| Formula | Space group | Method | Second-order elastic constant C33 [GPa] | Second-order elastic constant C44 [GPa] | Voigt-Reuss-Hill Poisson ratio ν_VRH | Polycrystalline longitudinal elastic wave velocity vl [km/s] | Polycrystalline transverse sound velocity [km/s] | Debye temperature derived from elastic moduli [K] | measured |
|---|---|---|---|---|---|---|---|---|---|
| CaPd2As2 | #139 | PBEsol | 157.6 | 34.59 | 0.362 | 4.434 | 2.063 | 261.2 | Debye temperature 276 K (ThCr2Si2-type, collapsed tetragonal, single crystal, calorimetric, low-temperature heat capacity) |